Ge3 S2 Te4 (P3m1), +0.5% (0001) biaxial strain
functional: MVS
D(E) averaged from about 0.2 eV below to about 0.2 eV above EF: 0.455 states/eV per atom

Al1 Cu1 S1 Te1 (P1)
functional: MACE-MPA-0 (machine-learned potential)
transverse acoustic velocity vT in polycrystalline form: 2.159 km/s
Debye temperature ΘD from the average sound velocity: 252.2 K

BaLaBS4 (C2/m)
functional: PBEsol
CBM effective mass: 0.79 m_e

Ba2Co3Sb2O2 (I4/mmm)
functional: PET-OMat-S (machine-learned potential)
remark: doubtful: it relaxed to a cell whose proportions differ from the given one's by over 8%
B0: 67 GPa

Cd1 Mg2 Te4 Zn1 (Pmm2)
functional: DD-PBE0
calculated minimum direct band gap: 2.324 eV

Au2 La3 (P4/mbm)
functional: OFR2
volume per atom: 28.2 A^3/atom

Al1 Ga2 La1 Ni4 (R3̄m)
functional: PBEsol
ρ: 7.623 g/cm^3
mean nearest-neighbor separation: 2.461 angstrom
a-axis lattice constant: 4.023 angstrom
lattice constant c: 25.18 angstrom
mean distance between the lanthanum site and the 14 closest atoms: 3.201 angstrom

Al2 Cu4 Ni1 Ti1 (Pmmm), -2% (010) biaxial strain
functional: PBEsol
D(E) averaged from about 0.2 eV below to about 0.2 eV above EF: 0.616 states/eV per atom
elastic strain energy: 6.811 meV/atom
avg. in-plane stress (+ = tension): -4.285 GPa

Ge1 Ni1 Zr4 (P4/mcc), P = 6 GPa
functional: PBEsol
D(E) averaged from about 0.4 eV below to about 0.4 eV above EF: 0.987 states/eV per atom

Mg2 S1 Se4 Te1 Zn4 (Cm)
functional: M06-SX
CBM effective mass: 0.16 m_e

Fe2 Mn1 (C2/m), under uniaxial strain of +3% in the [010] direction
functional: PBEsol
volume per atom: 10.5 A^3/atom

Ba2 Mg1 S3 (P3̄m1)
functional: PBEsol
volume per atom: 26.4 A^3/atom

KAgHgS2 (C2/m), +3% biaxial strain in the (010) plane
functional: SevenNet-l3i5 (machine-learned potential)
volume per atom: 29.8 A^3/atom

Ga2 Ni12 Ta1 W1 (I4/mmm)
functional: PBEsol
D(E) averaged from about 0.4 eV below to about 0.4 eV above EF: 0.550 states/eV per atom

C2 I4 O2 Pt2 (C2/c), +1.6% (010) biaxial strain, out-of-plane dimension fixed
functional: r²SCAN+D3(BJ)
remark: doubtful
hole conductivity effective mass (directional harmonic mean): 1.953 m_e

B19 TiPt (Pmma), under uniaxial strain of +3% in the [010] direction
functional: MEAM (force field)
volume per atom: 16.0 A^3/atom
observed: unstrained TiPt (Pm-3m): volume 16.26 Å³/atom (diffraction)

Cu2 Mg3 P4 Zn2 (P3̄m1), under uniaxial strain of -1.6% in the [112̄0] direction
functional: MVS
D(E) averaged from about 0.4 eV below to about 0.4 eV above EF: 0.040 states/eV per atom

Co1 Ga2 Ir1 (P4/mmm)
functional: HSE12s
calculated E_gap: 0.00 eV

Sc2IrCo (P4/mmm)
functional: N12
D(E) averaged from about 0.2 eV below to about 0.2 eV above EF: 0.388 states/eV per atom
average vF: 4.739 10⁵ m/s
near-EF spin polarization: 36.86 %
maximum local spin moment: 0.400 μ_B
M_orb for the most magnetic atomic species: 0.012 μ_B

C1 In4 O4 (Cmc2₁)
functional: SevenNet-l3i5 (machine-learned potential)
formation energy per atom: -0.94 eV/atom

COS (carbon oxysulfide) (R3m), P = 0.5 GPa
functional: PET-OMat-S+D3(BJ) (machine-learned potential)
lowest optical-branch frequency at the BZ center (negative for an imaginary mode): 124.0 cm⁻¹

Cd2 Pt1 Sr1 (Cmcm)
functional: r²SCAN+SOC
D(E) averaged from about 0.2 eV below to about 0.2 eV above EF: 0.464 states/eV per atom

Al1 Co1 Mn2 (F4̄3m), +1.5% (110) biaxial strain
functional: WC
magnetic moment per atom: 1.83 Bohr magnetons per atom
observed: Al1 Co1 Mn2 (F-43m): net moment 0.482 μB/atom (on a polycrystal)

Hg1 Mg2 Te4 Zn1 (Pmm2)
functional: PBEsol
Debye temperature ΘD from the average sound velocity: 171.9 K

Co2 Fe1 Ni9 (P4/mmm), P = 8 GPa
functional: r²SCAN
D(E) averaged from about 0.4 eV below to about 0.4 eV above EF: 0.943 states/eV per atom
near-EF spin polarization: -71.26 %
maximum local spin moment: 3.148 μ_B
M_orb for the most magnetic atomic species: 0.051 μ_B

Co1 Mn1 Pd2 (C2/m)
functional: PET-OMat-S (machine-learned potential)
remark: without LO-TO splitting
maximum zone-center phonon frequency (no LO-TO splitting): 229 cm⁻¹

Fe4 Hf1 Zr1 (F4̄3m), in the unit cell of HfFe₄Pd
functional: r²SCAN
mean nearest-neighbor separation: 2.579 angstrom
mean distance between the zirconium site and the 16 closest atoms: 2.894 angstrom

Cu4 Fr3 Rb1 (Pmmm)
functional: TASK
hole conductivity effective mass (directional harmonic mean): 0.189 m_e

Cu1 Rh4 Sc5 (P4/mmm), [100]–[001] shear strain: +4.5%
functional: PBEsol
D(E) averaged from about 0.2 eV below to about 0.2 eV above EF: 0.433 states/eV per atom
elastic strain energy: 5.791 meV/atom
shearing stress (τ): 2.601 GPa

Cr1 La1 Rh6 (P4/mmm)
functional: MS0
D(E) averaged from about 0.2 eV below to about 0.2 eV above EF: 0.785 states/eV per atom

Al3 Ga5 S3 Se5 (P3m1), P = 6 GPa
functional: HSE06+D3(BJ)
calculated minimum direct band gap: 2.537 eV

ZrTi4Co (P4/mmm)
functional: r²SCAN+rVV10
D(E) averaged from about 0.2 eV below to about 0.2 eV above EF: 0.937 states/eV per atom
near-EF spin polarization: -3.31 %
maximum local spin moment: 1.178 μ_B